{"formula": "intermetallic BaMn2Bi2", "sg": "I4/mmm", "case": "pressure: 1.5 GPa", "experimental value": "BaMn2Bi2 (ThCr2Si2-type tetragonal, I4/mmm) at ambient pressure: a = 4.49, c = 14.687 Å (300 K, powder XRD)", "xc": "r2SCAN", "a-axis lattice constant [angstrom]": 4.458, "c [angstrom]": 14.54, "crystal density [g cm⁻³]": 7.643, "average nearest-neighbor distance [angstrom]": 2.990, "shortest Mn–neighbor distance in the first coordination shell [angstrom]": 2.815, "distance from manganese to the furthest atom in its first coordination sphere [angstrom]": 3.152}